Computed values

tetragonal Ru₂CoAl₂ (I4/mmm, No. 139) | HSE | volume per atom 13.4 Å^3/atom
Cs2LiNF6 (Fm-3m), at 3 GPa | GGA-PBEsol (remark: without LO-TO splitting) | highest phonon wavenumber at q = 0 (without LO–TO splitting) 461 1/cm
orthorhombic CClF₃ (Cmc2₁, No. 36) | BEEF-vdW | volume per atom 16.9 Å^3/atom
tetragonal Ta₄Os (I4/m, No. 87) | r²SCAN | DOS near EF (about ±0.2 eV) 0.551 states/eV per atom | arithmetic mean of the Voigt and Reuss shear moduli 93.13 GPa | E_VRH 247.6 GPa | second-order elastic constant C11 345.1 GPa | second-order elastic constant C12 172.4 GPa | second-order elastic constant C13 192.3 GPa
hexagonal Y₃RuSn₃Ge₂ (P6̄2m, No. 189), under uniaxial strain of -1.5% in the [11̄00] direction | PET-OMat-S (machine-learned potential) | E_strained − E_unstrained 0.237 meV/atom | uniaxial stress σ (positive in tension) -0.313 GPa
trigonal Sn₂V₂SSe₇ (P3m1, No. 156) | r2SCAN+D3(BJ) | ΔEf -0.43 eV/atom
orthorhombic W₃Mo₄ (Fmm2, No. 42) | EAM (force field) | arithmetic mean of the Voigt and Reuss shear moduli 138.2 GPa | E_VRH 357.2 GPa | VRH Poisson's ratio 0.292 | polycrystalline P-wave velocity 5.786 km/s | vt (polycrystal) 3.135 km/s | θD^el 415.2 K
monoclinic Co₆Ru (C2/m, No. 12) | MACE-MPA-0 (machine-learned potential) | bulk modulus B 206 GPa
YCuP2Te6 (P-31c) | HSE06+D3(BJ) | computed smallest valence-to-conduction band gap at the same k-point 1.044 eV
tetragonal IrPtPdSi₃ (P4mm, No. 99), at p = 20 GPa | r²SCAN | volume per atom 12.8 Å^3/atom
Bi-IV (Cmce), -2.25% biaxial strain in the (010) plane, other dimensions held | GGA-PBEsol | DOS near EF (about ±0.2 eV) 0.534 states/eV per atom | E_strained − E_unstrained 12.66 meV/atom | average in-plane normal stress (+ tensile, − compressive) -3.162 GPa
chalcopyrite AgGaS₂, -0.8% equibiaxial strain in (100) | MACE-MPA-0+D3(BJ) (machine-learned potential) | volume per atom 21.2 Å^3/atom [observed: unstrained AgGaS2 (I-42d): volume = 21.15 Å³/atom (diffraction)]
Sr4Ru2CoNiSi4 (Aem2) | MACE-MPA-0 (machine-learned potential) | volume per atom 23.8 Å^3/atom
hexagonal InBi (P6₃/mmc, No. 194) | r²SCAN | DOS near EF (about ±0.2 eV) 0.530 states/eV per atom | mean Fermi speed 8.415 10⁵ m/s
Y3PtZn2 (P-3m1) | HSE | computed Eg 0.00 eV
orthorhombic Ru₃Ni (Imm2, No. 44) | HSE03 (remark: without LO-TO splitting) | highest phonon wavenumber at q = 0 (without LO–TO splitting) 269 1/cm
orthorhombic Hf₃TiCu₂ (Amm2, No. 38) | rVV10 (remark: doubtful: it includes the strain energy of another functional's geometry) | ΔEf -0.12 eV/atom
hexagonal V₃ZnN₂ (P6₃/mmc, No. 194) | SevenNet-0 (machine-learned potential) | volume per atom 10.8 Å^3/atom
tetragonal Rb₂VF₄ (I4/mmm, No. 139), spin spiral, turn angle 120° | GGA-PBEsol | maximum spin magnetic moment on a single atom 2.623 μB | energy relative to the ferromagnetically initialized solution -39.94 meV per V atom
tetragonal BiGaO₂S (P4mm, No. 99) | RPA@r2SCAN (remark: doubtful: it includes the strain energy of another functional's geometry) | ΔEf -1.40 eV/atom
KNa2P (R3m) | PET-MAD-S 1.6 (machine-learned potential) | bulk modulus B 16 GPa
CH4N2O (P21212), at 1 GPa | rVV10 | frequency of the lowest Γ-point optical mode (negative values denote imaginary frequencies) 93.50 1/cm
Ca2Al2Te5 (P-3m1) | r2SCAN+D3(BJ) | ΔEf -1.09 eV/atom
rhombohedral BiFeO3 (R3c), +3.6% shear strain between [0001] and [11-20] | LC-ωPBE | computed smallest valence-to-conduction band gap at the same k-point 8.589 eV | maximum spin magnetic moment on a single atom 4.073 μB [observed: unstrained BiFeO3 (perovskite, R3c): ordered moment = 3.7 μB (for Fe, neutron diffraction)]